{"formula": "trigonal Li2UN2", "sg": "P-3m1, no. 164", "case": "C-on-N substitution (CN), 1/18 substitution", "xc": "GGA-PBEsol", "lattice parameter a [angstrom]": 3.460, "c [angstrom]": 5.471, "average distance from the dopant site to its 7 nearest neighbors [angstrom]": 2.274, "per-atom volume change ΔV/V0 [%]": 0.487}
{"formula": "ZrTiCu", "case": "(110) film, roughly 9 Å in thickness, outermost Cu sites occupied by Li", "xc": "r²SCAN", "remark": "doubtful", "work function φ [eV]": 3.18}
{"formula": "Pb7S2Se3Te2", "sg": "P-1", "case": "Br substituting for Se (site 1 of 2), 1 in 6", "xc": "r²SCAN", "lattice parameter a [angstrom]": 4.436, "cell parameter along the b axis [angstrom]": 7.713, "c [angstrom]": 13.19, "average distance from the dopant site to its 6 nearest neighbors [angstrom]": 3.272, "per-atom volume change ΔV/V0 [%]": 1.576}
{"formula": "PdNF", "sg": "P-1", "xc": "GGA-PBEsol", "lattice parameter a [angstrom]": 2.969, "cell parameter along the b axis [angstrom]": 5.240, "c [angstrom]": 5.564}
{"formula": "cubic NiAu7", "sg": "Fm-3m, no. 225", "case": "In-on-Au substitution (InAu) (next to 10 Au and 2 Ni), 1/28 substitution", "xc": "r²SCAN+SOC", "energy of substitution [eV]": -0.63}
{"formula": "(001) triclinic Cd2CuP2O8 surface", "sg": "P-1, no. 2", "case": "13.0 Å thick layer", "xc": "LDA", "remark": "doubtful: it includes the strain energy of another functional's geometry", "surface formation energy [J/m^2]": 0.50}
{"formula": "tetragonal CaAuCuGe2", "sg": "I-4m2, no. 119", "case": "neutral missing Au atom (VAu), 25 atoms per supercell, pure elements as reference", "xc": "LDA", "remark": "doubtful: it includes the strain energy of another functional's geometry", "defect formation enthalpy ΔHf [eV]": 1.19}
{"formula": "triclinic Ca2Ti3PbO10", "sg": "P-1, no. 2", "xc": "MACE-MPA-0+D3(BJ) (machine-learned potential)", "vt (polycrystal) [km s⁻¹]": 3.109, "Debye temperature derived from elastic moduli [K]": 438.1}
{"formula": "ZrSeHI", "sg": "R3m", "case": "sheet, 1 layer", "xc": "r²SCAN+D3(BJ)", "energy of cleavage [J/m^2]": 0.42}
{"formula": "PrRu2P2", "sg": "I4/mmm", "xc": "GGA-PBEsol", "magnetization M [μ_B/atom]": 0.39}
{"formula": "Lu2Si2O7", "sg": "C2/m", "case": "Li substituting for Si, 1 in 6", "xc": "GGA-PBEsol", "computed maximum bandgap in the neighbourhood of the Fermi energy [eV]": 4.117, "computed energy gap between occupied and unoccupied states [eV]": 0.000, "experimental value": "undoped Lu2Si2O7 (C2/m): optical gap = 7.15 eV (10 K, exciton peak in synchrotron VUV luminescence excitation)"}
{"formula": "hexagonal Ca5ZnPb3", "sg": "P63/mcm, no. 193", "xc": "GGA-PBEsol", "cell volume per atom [Å³/atom]": 28.8}
{"formula": "monoclinic Ba2CaB2S6", "sg": "C2/m, no. 12", "case": "P-on-S substitution (PS) (site 1 of 2), 1/18 substitution", "xc": "GGA-PBEsol", "cell spin magnetic moment [μB]": 1, "highest spin moment of any atom [μB]": 0.257}
{"formula": "tetragonal MgZn2SSe2", "sg": "I-4m2, no. 119", "xc": "r²SCAN", "reciprocal of the direction-averaged inverse hole effective mass [m₀]": 0.412}
{"formula": "(100) tetragonal AgCuIn2Se4 surface", "sg": "I-42m, no. 121", "case": "14.8 Å thick layer", "xc": "HSEsol", "electron affinity [eV]": 5.44}
{"formula": "(11-20) rhombohedral Zr2Mo2C3 surface", "sg": "R3m, no. 160", "case": "6.3 Å thick layer", "xc": "r²SCAN+SOC", "work function φ [eV]": 3.32}
{"formula": "Y2CF2", "sg": "P-3m1", "case": "(11-20) surface, 9.1 Å film", "xc": "HSE", "computed Eg (direct) [eV]": 1.633}
{"formula": "tetragonal SrScPt2Zn", "sg": "I-4m2, no. 119", "case": "neutral Pt interstitial (Pt_i), 25 atoms per supercell, pure elements as reference", "xc": "r²SCAN", "defect formation enthalpy ΔHf [eV]": 0.99}
{"formula": "tetragonal Ta2Si", "sg": "I4/mcm, no. 140", "xc": "HSE", "density of states within about 0.2 eV of the Fermi energy [states/eV per atom]": 0.382}
{"formula": "V2IrTe6", "sg": "C2/m", "case": "(010) surface, 7.9 Å film", "xc": "GGA-PBEsol", "magnetization M [μ_B/atom]": 0.29}
{"formula": "monoclinic Ba2OsHO6", "sg": "Cm, no. 8", "case": "Rb-on-Ba substitution (RbBa), 1/10 substitution", "xc": "HSE12s", "remark": "not the ground state", "computed energy gap between occupied and unoccupied states [eV]": 1.369, "cell spin magnetic moment [μB]": 4, "highest spin moment of any atom [μB]": 0.469}
{"formula": "Ruddlesden-Popper Sr2TiO4", "case": "Na-on-Sr substitution (NaSr), 1/10 substitution", "xc": "r²SCAN+D3(BJ)", "cell spin magnetic moment [μB]": 1, "highest spin moment of any atom [μB]": 0.120}
{"formula": "orthorhombic MgIr2Sn2", "sg": "Pmmn, no. 59", "case": "neutral missing Mg atom (VMg), 30 atoms per supercell, pure elements as reference", "xc": "GGA-PBEsol", "defect formation enthalpy ΔHf [eV]": 2.43}
{"formula": "CuAgZnSnS4", "sg": "P21", "xc": "r²SCAN+SOC", "mixing energy relative to Cu2ZnSnS4 and Ag2ZnSnS4 in the Pmc21 structure [meV atom⁻¹]": 2.034}